Simulation summary

crystal, space group, system, functional, remark, result, measured
Fe3Co5, P4/mmm, -, r2SCAN, -, formation energy per atom -0.16 eV/atom, -
HfNb3 (001), Immm, -, r2SCAN, -, surface energy 2.16 J m⁻², -
CaPb7Ti8O24, Pm-3m, -, HSE06, -, formation energy per atom -2.44 eV/atom, -
Li3YNi8 (01-12), R3m, -, r2SCAN, -, surface energy 1.63 J m⁻², -
Ca5Si3 (103), I4/mcm, -, PBEsol, -, surface energy 0.92 J m⁻², -
perovskite LaPdO3, -, "neutral O vacancy (V_O), in the oxygen-rich limit", r2SCAN, -, formation energy 1.51 eV, -
Fe7Al, I4/mmm, -, r²SCAN+rVV10, -, site magnetic moment (max.) 2.68 μB; spontaneous magnetization 2.17 T; magnitude of the spin polarisation P at the Fermi energy 26 %; energy of the lowest non-ferromagnetic order relative to the ferromagnetic state 89 meV per magnetic atom, -
Ti6PtBi (221), Pm-3, -, r2SCAN, -, surface energy 1.81 J m⁻², -
TbNiZn, P-62m, -, r2SCAN, -, G 34 GPa; Young's modulus 90 GPa, -
Mn5Ga2Al, I4/mmm, -, r2SCAN, -, crystal density 6.52 g/cm³; E_hull (compound itself excluded from the hull) 29 meV/atom; cohesive energy 3.38 eV/atom; electronic density of states at the Fermi level N(EF) 0.49 per eV per atom, -
wolframite-type iron(III) vanadate, P2/c, -, r²SCAN+U, -, V/N 9.9 Å³/atom, FeVO4 (Cmcm): volume 11.86 Å³/atom (diffraction)
LuBi(BO3)2 (01-12), R-3, -, r²SCAN+rVV10, -, surface energy 0.98 J m⁻², -
ZrVO4, P2/c, -, r²SCAN+U+rVV10, -, bulk elastic modulus 241 GPa, -
Cr2MnFeAl2, P4mm, -, r2SCAN, -, site magnetic moment (max.) 3.66 μB; spontaneous magnetization 0.91 T; magnitude of the spin polarisation P at the Fermi energy 25 %, -
CdCo15(CO3)16, R-3, -, r²SCAN+U, -, V/N 9.5 Å³/atom, -
LiNbO3-type magnesium metastannate (10-14), -, -, r2SCAN, may be polar, surface energy 2.00 J m⁻², -
Hf3Co2In3, P-62m, -, r2SCAN, -, bulk elastic modulus 123 GPa, -
γ-trigermanium tetranitride, Fd-3m, -, HSE06, -, V/N 9.8 Å³/atom, -
SrAu2Al5, Immm, (101) surface, r2SCAN, -, work function 3.62 eV, -
Cd2GeTe4, I-4, -, G0W0 with spin-orbit coupling, -, calculated band-gap energy 1.22 eV, -
La3YO6, R-3, interstitial Ag, "r²SCAN, against HSE06's band edges", -, donor ionization energy 1.22 eV; acceptor transition level relative to the valence band maximum 4.17 eV; depth ΔE of the deepest defect level from the closer of Ec and Ev 1.22 eV, -
Zr3N2 (01-15), R-3m, -, r2SCAN, -, "molecular H2O adsorption energy (DFT, r2SCAN) -0.79 eV", -
Ag2MoBr6, R-3, -, HSE06, -, calculated minimum vertical gap between the valence and conduction bands 0.40 eV, -
NaGaSiO4, Pna21, -, r2SCAN, -, G 30 GPa; Young's modulus 74 GPa, -